Computed values

- monoclinic CaEu2O6Re in P2_1/c: DFT (r2SCAN) net magnetization 1.30 T, spin polarisation at the Fermi level 100 %
- monoclinic Cl5NaNp in C2/c: r2SCAN+rVV10 net magnetization 0.17 T
- La2TiAu3Ge4 in P-4m2: DFT (r2SCAN) net magnetization 0.063 T, spin polarisation at the Fermi level 49 %
- monoclinic Ca2Si2Zn in C2/m: DFT (r2SCAN) net magnetization 0.028 T, spin polarisation at the Fermi level 58 %
- monoclinic F12Fe3K4 in C2/m: r2SCAN+U net magnetization 0.26 T; vs lab value: F12Fe3K4 (R-3m): net moment = 0.285 μB/atom (at 10 K, by magnetisation and neutron diffraction, on a powder)
- Mn3CoAs4 in P2/m: DFT (r2SCAN) net magnetization 1.04 T, spin polarisation at the Fermi level 33 %
- MnFeSi2 in P4/mmm: DFT (r2SCAN) net magnetization 0.18 T, spin polarisation at the Fermi level -65 %
- RbNa2BeF6 in C2/c: DFT (r2SCAN) net magnetization 0.064 T
- rhombohedral Br4PuSr in R-3m: r2SCAN+rVV10 net magnetization 0.36 T
- Ni14RhGa in Amm2: DFT (r2SCAN) net magnetization 0.67 T, spin polarisation at the Fermi level -67 %
- MoCr5 in Cmmm: DFT (r2SCAN) net magnetization 0.016 T, spin polarisation at the Fermi level -1 %
- tetragonal CoCu2Ni9 in P4/mmm: DFT (r2SCAN) net magnetization 0.71 T, spin polarisation at the Fermi level -65 %
- LiZrCl4 in P2/m: r2SCAN+rVV10 net magnetization 0.016 T, spin polarisation at the Fermi level 52 %
- trigonal AgAlF6Ni in P-31c: r2SCAN+U net magnetization 0.20 T
- tetragonal GaMg3Ni4 in I4/mmm: DFT (r2SCAN) net magnetization 0.13 T, spin polarisation at the Fermi level -15 %
- monoclinic Br4I2K2Pa in C2/m: r2SCAN+rVV10 net magnetization 0.034 T
- monoclinic FOV in P2_1/c: r2SCAN+U net magnetization 0.71 T
- triclinic Ni2Pt in P-1: DFT (r2SCAN) net magnetization 0.62 T, spin polarisation at the Fermi level -75 %
- cubic CaO6RuSr2 in Fm-3m: DFT (r2SCAN) net magnetization 0.17 T, spin polarisation at the Fermi level 100 %
- monoclinic Cl6CuInRb in C2: r2SCAN+rVV10 net magnetization 0.045 T
- Nb2CoP in P21/m: DFT (r2SCAN) net magnetization 0.13 T, spin polarisation at the Fermi level 11 %
- trigonal Mn2PtTe6 in P-31m: r2SCAN+rVV10 net magnetization 0.32 T, spin polarisation at the Fermi level 65 %
- monoclinic AmF7Ta in P2_1/m: DFT (r2SCAN) net magnetization 0.69 T
- K2SrNi(NO2)6 in Fm-3: r2SCAN+U net magnetization 0.081 T